First-principles data

GGA-PBE run on YbZrSi2 (space group Amm2) finished: volume per atom = 19.9 Å3/atom
GGA-PBE run on C4 Pd1 Pt1 Rb4 (space group No. 12) finished: volume per atom = 27.3 Å3/atom
PET-OMAD-S (machine-learned potential) run on rutile TiO₂ (space group No. 136) finished: volume per atom = 10.3 Å3/atom [observed: volume 10.38 Å³/atom (diffraction)]
GGA-PBEsol run on ordered In₀.₄Ga₀.₆As (space group No. 5) finished: volume per atom = 24.7 Å3/atom
GGA-PBE run on L21 LaAg₂In finished: volume per atom = 23.8 Å3/atom [observed: volume 22.90 Å³/atom (diffraction)]
GGA-PBE run on CdMgSSe (space group Pmm2) finished: volume per atom = 26.3 Å3/atom
PET-MAD-S 1.6+D3(BJ) (machine-learned potential) run on Sc3Al2InN6 (space group Cm) finished: volume per atom = 10.5 Å3/atom
PBE+D3(BJ) run on Mo1 S4 Ti1 (space group No. 8) finished: volume per atom = 17.3 Å3/atom
MACE-MPA-0+D3(BJ) (machine-learned potential) run on Bi1 Cd1 Cl1 O2 (space group No. 11) finished: volume per atom = 19.1 Å3/atom [observed: volume 18.65 Å³/atom (293 K, diffraction)]
MACE-MPA-0 (machine-learned potential) run on Hf1 O4 Ta1 (space group No. 123) finished: volume per atom = 10.7 Å3/atom
GGA-PBEsol run on body-centered cubic K (remark: doubtful) finished: volume per atom = 68.5 Å3/atom [observed: volume 72.23 Å³/atom (78 K, diffraction)]
LDA run on Ba2TeS (space group P4/mmm) finished: volume per atom = 36.2 Å3/atom
SevenNet-0+D3(BJ) (machine-learned potential) run on Cd3 Mg1 O6 Zn2 (space group No. 5) finished: volume per atom = 14.2 Å3/atom
PET-MAD-S 1.6 (machine-learned potential) run on ordered Sn₀.₅Ge₀.₅ (space group No. 216) finished: volume per atom = 29.1 Å3/atom
SevenNet-0 (machine-learned potential) run on Al4 Ba1 (space group No. 139) finished: volume per atom = 23.9 Å3/atom
r²SCAN run on ordered Sc₀.₂₅In₀.₅Al₀.₂₅N (space group No. 25) finished: volume per atom = 11.3 Å3/atom
PET-OMat-S (machine-learned potential) run on Fe1 Ni1 Si4 (space group No. 166) finished: volume per atom = 13.1 Å3/atom
MACE-MPA-0 (machine-learned potential) run on SiGe2N4 (space group I-42d) finished: volume per atom = 11.1 Å3/atom
PET-OMAD-S (machine-learned potential) run on Ga2 In1 P1 Sb2 (space group No. 8) finished: volume per atom = 27.2 Å3/atom
GGA-PBE run on B2 Nb1 Ta2 (space group No. 127) finished: volume per atom = 12.7 Å3/atom
SevenNet-l3i5 (machine-learned potential) run on ordered Si₀.₅Ge₀.₅O₂ (space group No. 186) finished: volume per atom = 19.1 Å3/atom
GGA-PBE run on Al3 Pt1 (space group No. 221) finished: volume per atom = 15.2 Å3/atom
LDA run on Ba1 O6 Pb1 Zr2 (space group No. 123) finished: volume per atom = 14.0 Å3/atom
r²SCAN run on Nb1 O5 V1 (space group No. 8) finished: volume per atom = 13.1 Å3/atom